DFT results

Ba2CaTi3O9 in P4/mmm, +1.5% (001) biaxial strain; SevenNet-0 (machine-learned potential); average volume per atom: 13 Å³/atom
norsethite BaMgC2O6 in R-3m; PBEsol; average volume per atom: 12 Å³/atom; vs measured: volume = 12.21 Å³/atom (diffraction)
In2AlN2Sb in P3m1; PBE+D3(BJ); average volume per atom: 18 Å³/atom
silicon carbide in P-6m2, initial space group P-6m2; GFN1-xTB (tight binding); average volume per atom: 16 Å³/atom; vs measured: SiC (R3m): volume = 10.33 Å³/atom (diffraction)